Simulation summary

1. diamond cubic silicon [Fd-3m, no. 227]: r2SCAN0 unit cell dimension a 5.427 Å [experiment: a = 5.43 Å (face-centred cubic)]
2. delta-NaAsSe2: rVV10 unit cell dimension a 5.896 Å, b 24.253 Å, c-axis length 11.858 Å [experiment: a = 5.83, b = 24.27, c = 11.82 Å (diffraction, on the paper's own axes)]
3. α-Bi2O3 [P21/c]: r2SCAN+D3 unit cell dimension a 5.858 Å, b 8.103 Å, c-axis length 7.463 Å, ∠(a, c) 112.80 deg [experiment: a = 5.849, b = 8.164, c = 7.504 Å (alpha, monoclinic, 300 K, synchrotron powder XRD, on the paper's own axes)]
4. Heusler GaMnRu2 [Fm-3m, no. 225]: HSEsol unit cell dimension a 5.926 Å [experiment: a = 5.992 Å (L21, 298 K)]
5. NiLa [Cmcm, no. 63]: BEEF-vdW unit cell dimension a 3.873 Å, b 10.870 Å, c-axis length 4.462 Å [experiment: a = 3.907, b = 10.81, c = 4.396 Å (on the paper's own axes)]
6. Bi2SrO6 [P-31m, no. 162]: r2SCAN+D3 unit cell dimension a 5.562 Å, c-axis length 5.315 Å [experiment: a = 5.541, c = 5.34 Å (diffraction)]
7. AlB2-type lutetium diboride: SCAN unit cell dimension a 3.219 Å, c-axis length 3.692 Å [experiment: a = 3.246, c = 3.704 Å (hexagonal)]
8. NaBa4Sb3O12 [Im-3m]: DFT (r2SCAN) unit cell dimension a 8.300 Å [experiment: a = 8.221 Å (cubic)]
9. defect chalcopyrite mercury gallium selenide [I-4, no. 82]: OFR2 unit cell dimension a 5.737 Å, c-axis length 10.785 Å [experiment: a = 5.71 Å]
10. zincblende aluminum phosphide [F-43m, no. 216]: RPBE unit cell dimension a 5.544 Å [experiment: a = 5.46 Å (300 K)]
11. PbCrO4 [P21/c]: MS2 unit cell dimension a 6.765 Å, b 7.434 Å, c-axis length 8.704 Å, ∠(a, c) 126.84 deg [experiment: b = 7.438 Å (single crystal, single-crystal X-ray diffraction, on the paper's own axes)]
12. V2CAs [P63/mmc]: optB88-vdW unit cell dimension a 3.118 Å, c-axis length 11.347 Å [experiment: a = 3.11, c = 11.3 Å (MAX phase)]
13. HgIn2Se4 [I-4]: vdW-DF3-opt2 unit cell dimension a 5.881 Å, c-axis length 11.630 Å [experiment: a = 5.764, c = 11.8 Å (defect chalcopyrite, 298 K)]
14. tetragonal AuCsBr3 perovskite: vdW-DF3-opt2 unit cell dimension a 7.679 Å, c-axis length 11.269 Å [experiment: a = 7.759, c = 11.308 Å (tetragonal distorted perovskite, powder X-ray diffraction)]
15. α-cadmium arsenide [I4_1/acd, no. 142]: PBE+D3 unit cell dimension a 12.659 Å, c-axis length 25.526 Å [experiment: a = 12.67, c = 25.48 Å (α, body-centered tetragonal, single crystal, X-ray Weissenberg photographs)]
16. Pt3Ta [P2_1/m, no. 11]: rev-vdW-DF2 unit cell dimension a 4.903 Å, b 5.573 Å, c-axis length 9.342 Å, ∠(a, c) 100.62 deg
17. potassium red bronze (Mo3KO9): DFT (PBE) unit cell dimension a 15.520 Å, b 7.690 Å, c-axis length 6.473 Å, ∠(a, c) 92.68 deg
18. trigonal strontium digermanide: r2SCANh unit cell dimension a 4.108 Å, c-axis length 5.188 Å [experiment: a = 4.104, c = 5.165 Å (diffraction)]
19. L12 Pd3La: rVV10 unit cell dimension a 4.272 Å [experiment: a = 4.226 Å (295 K)]
20. orthorhombic yttrium orthoferrite: rVV10 unit cell dimension a 5.685 Å, b 7.650 Å, c-axis length 5.308 Å [experiment: a = 5.591, b = 7.605, c = 5.283 Å (orthorhombic perovskite, 300 K, Pnma setting, powder XRD, on the paper's own axes)]
21. D019 yttrium trialuminide: DFT (r2SCAN) unit cell dimension a 6.287 Å, c-axis length 4.589 Å [experiment: a = 6.276, c = 4.582 Å (Ni3Sn type, single crystal, X-ray diffraction)]
22. scandium aluminate perovskite: BEEF-vdW unit cell dimension a 5.257 Å, b 7.328 Å, c-axis length 4.978 Å [experiment: a = 5.231, b = 7.2, c = 4.936 Å (293 K, diffraction, on the paper's own axes)]
23. LaCuOTe (lanthanum copper oxytelluride) [P4/nmm, no. 129]: vdW-DF-cx unit cell dimension a 4.150 Å, c-axis length 9.165 Å [experiment: a = 4.178 Å (single crystal, 153 K, single-crystal X-ray diffraction)]
24. In2Zn2S5 [R3m, no. 160]: BLYP unit cell dimension a 3.997 Å, c-axis length 47.890 Å [experiment: a = 3.85, c = 46.27 Å (IIIa, 300 K)]
25. δ-niobium nitride: hybrid DFT (HSE06) unit cell dimension a 4.380 Å [experiment: a = 4.392 Å (NaCl type)]
26. YbCl2 (ytterbium(II) chloride) [Pbca, no. 61]: BEEF-vdW unit cell dimension a 6.840 Å, b 13.432 Å, c-axis length 7.054 Å [experiment: a = 6.7, b = 13.18, c = 6.96 Å (diffraction, on the paper's own axes)]
27. CoS2 (cobalt disulfide) [Pa-3, no. 205]: r2SCANh unit cell dimension a 5.553 Å [experiment: a = 5.535 Å (pyrite, powder XRD)]
28. Yb (ytterbium) [Fm-3m, no. 225]: revTPSS unit cell dimension a 5.042 Å [experiment: a = 5.46 Å (fcc, 298 K)]
29. Pb2Nb2O3(SeO3)4 [C2/c]: PBE0 unit cell dimension a 26.660 Å, b 7.133 Å, c-axis length 7.747 Å, ∠(a, c) 94.52 deg
30. body-centered cubic potassium: rev-vdW-DF2 unit cell dimension a 5.200 Å [experiment: a = 5.344 Å]
31. Ga3Nb5 [I4/mcm, no. 140]: HSE06+D3 unit cell dimension a 10.147 Å, c-axis length 4.963 Å [experiment: a = 10.32, c = 5.06 Å (W5Si3 type)]
32. NaLuS2 (sodium lutetium sulfide) [R-3m, no. 166]: r2SCAN0 unit cell dimension a 3.890 Å, c-axis length 19.799 Å [experiment: a = 3.891 Å (X-ray diffraction)]